Formula; Symmetry; System; Theory; Cell volume per atom [Å³ per atom]; lab value
ordered Cd₀.₅Zn₀.₅Te; P3m1, no. 156; -; Stillinger-Weber (force field); 31.0; -
In2AlNAs2; Cm; -; PET-OMAD-S (machine-learned potential); 21.3; -
GaBNAs; P6̄m2, no. 187; -; PBE+D3(BJ); 16.8; -
BaCo₂ZrO₆; P4/mmm, no. 123; -; SevenNet-0 (machine-learned potential); 11.4; -
Ga₆AlSb₇; Imm2, no. 44; +1% biaxial strain in the (001) plane; MACE-MPA-0 (machine-learned potential); 30.1; -
V2AlC MAX phase; P63/mmc; +2.4% uniaxial strain along [11-20]; SevenNet-l3i5 (machine-learned potential); 12.2; -
ordered Mg₀.₂₅Zn₀.₇₅O; P3m1, no. 156; -; DFT (PBEsol); 11.9; -
CaCuOTe; Pmmm, no. 47; -; MACE-MPA-0 (machine-learned potential); 23.1; -
ordered Ga₀.₅Al₀.₅As₀.₅Sb₀.₅; R3m, no. 160; -; DFT (PBEsol); 25.7; -
Be₅Fe₂Al₄; C2/m, no. 12; +1.2% biaxial strain in the (001) plane; DFT (PBE); 11.5; -
Ni₂Cu₂CdGe; P6̄m2, no. 187; -; DFT (PBE); 13.6; -
δ′-NbN; P6₃/mmc, no. 194; -; DFT (PBEsol); 10.6; volume = 10.55 Å³/atom (diffraction)